## rhombohedral GeSb2SeTe3 [R3m, no. 160], -1.5% biaxial strain in the (0001) plane, indexed on the ordered cell
rVV10 results
lattice constant a: 4.225 Å
lattice constant c: 41.95 Å

## rhombohedral MoAl5 [R-3c, no. 167], W(Mo), x_W = 12.5%
GGA-PBE results
density of states within about 0.4 eV of the Fermi level: 0.249 states/eV per atom

## monoclinic ordered In0.4Al0.6P0.4As0.6 [Cm, no. 8], V(Al)^{0} (next to 1 As and 3 P), 30-atom supercell
LDA results
remark: doubtful
net spin moment of the cell: 0.997 μB

## ordered Sn0.5Ge0.5SSe, sheet
GGA-PBEsol results
remark: doubtful
ionization potential: 6.10 eV

## tetragonal ordered Ba0.5Sr0.5Si2(100) surface [I-4m2, no. 119], 4.5-Å-thick slab
GGA-PBEsol results
remark: doubtful
work function: 2.56 eV

## monoclinic GaB2As3 [Cm, no. 8], V(B)^{0}, 30 atoms per supercell, pure elements as reference
PET-MAD-S 1.6 (machine-learned potential) results
formation energy: 2.49 eV

## Ga2AlSbAs2 [C2]
GGA-PBE results
hole mass (harmonic mean over directions): 0.110 m_e

## ordered Ta0.5Nb0.5SSe, V(Ta)^{0} in a sheet, 36-atom supercell
GGA-PBE results
work function: 5.12 eV

## Sb2Se3 [Pnma], sheet, 3 layers
PBE+D3 results
cleavage energy: 0.44 J/m2

## tetragonal Mg4P2Se [P4/mmm, no. 123]
GGA-PBE results
density of states within about 0.4 eV of the Fermi level: 0.396 states/eV per atom

## LaNbO4 [I41/a], neutral O vacancy, 24-atom cell
HSE06@PBE results
calculated widest gap near the Fermi level: 3.687 eV
calculated gap between filled and empty levels: 2.233 eV
experiment: undoped LaNbO4 (monoclinic fergusonite, C2/c): band gap 4.35 eV (powder, UV-vis diffuse reflectance)

## orthorhombic CaZrS3 [Pnma, no. 62], Se(S) (next to 2 Zr), 1/24 substitution
r²SCAN results
remark: doubtful: it includes the strain energy of another functional's geometry
substitution energy: 0.48 eV

## tetragonal ordered Ga0.8Al0.2N [I-4, no. 82]
HSE06@PBE results
calculated band gap: 3.51 eV
experiment: Ga0.8Al0.2N (alloy, P63mc): band gap 3.81 eV (film, photoluminescence peak)

## orthorhombic FeCo2NiB2(110) surface [Fmm2, no. 42], 5.4-Å-thick slab
GGA-PBEsol results
magnetic moment: 0.80 μB/atom

## rhombohedral InSe [R3m, no. 160], sheet, 2-layer stack
PBE+D3(BJ) results
hole mass (harmonic mean over directions): 2.337 m_e

## orthorhombic K2AgAs [Cmcm, no. 63]
PET-OMAD-S (machine-learned potential) results
volume: 28.9 Å³/atom
experiment: K2AgAs (C2221): volume 29.86 Å³/atom (diffraction)

## GeSi4 [C2/m], (100) surface, 11.3 Å film, hydrogen-capped
LDA results
remark: doubtful: it includes the strain energy of another functional's geometry
surface energy relative to the bulk and H2 molecules: 0.153 J/m²

## monoclinic ordered In0.6Al0.4P0.6As0.4 [Cm, no. 8]
HSE06@PBE results
calculated band gap: 1.54 eV

## monoclinic ordered Sc0.8Al0.2N(100) surface [C2/m, no. 12], 13.6-Å-thick slab
PET-OMat-S (machine-learned potential) results
surface energy: 3.04 J/m2

## WMoO4 [Cmmm], (100) surface, 10.5 Å film
PW91 results
density of states within about 0.2 eV of the Fermi level: 0.411 states/eV per atom

## MAX-phase Ti2AlN, Al(i)^{0}, 32 atoms per supercell, pure elements as reference
GGA-PBEsol results
formation energy: 3.32 eV

## monoclinic AlBN2(010) surface [Cm, no. 8], 5.3-Å-thick slab
GGA-PBEsol results
surface energy: 1.94 J/m2

## zinc-blende CdS [F-43m]
HSEsol results
calculated band gap: 1.91 eV
experiment: band gap 2.42 eV (sphalerite, 298 K)

## monoclinic ordered SnS1.5Se0.5 [Cm, no. 8], sheet, 3-layer stack
rev-vdW-DF2 results
hole mass (harmonic mean over directions): 0.470 m_e

## rhombohedral PbCdS2(10-10) surface [R-3m, no. 166], 5.8-Å-thick slab
SCAN results
electron affinity: 3.85 eV

## MnP-type PtSi
GGA-PBE results
formation energy: -0.67 eV/atom
experiment: formation enthalpy -120 kJ/mol (298.15 K)

## orthorhombic Cd3WN4 [Pmn2_1, no. 31]
GGA-PBEsol results
volume: 15.2 Å³/atom

## trigonal ordered Cd0.25Hg0.25Zn0.5S(11-20) surface [P3m1, no. 156], 9.8-Å-thick slab
r²SCAN results
electron affinity: 4.04 eV

## SnSi7Ge8 [P1], Al substituting for Si (site 2 of 7), 1 in 14
GGA-PBE results
lattice constant a: 3.988 Å
lattice constant b: 6.958 Å
lattice constant c: 14.01 Å
mean distance from the doped site to its 4 nearest neighbours: 2.477 Å
change in volume per atom: 0.591 %

## rhombohedral AgLiCl2(10-10) surface [R-3m, no. 166], 6.5-Å-thick slab
GGA-PBE results
ionization potential: 5.90 eV

## cubic LiRhAl2 [Fm-3m, no. 225]
GGA-PBEsol results
volume: 13.4 Å³/atom
experiment: volume 13.35 Å³/atom (diffraction)

## tetragonal PbSnTe2(110) surface [P4/mmm, no. 123], 9.5-Å-thick slab
HSE results
electron affinity: 3.67 eV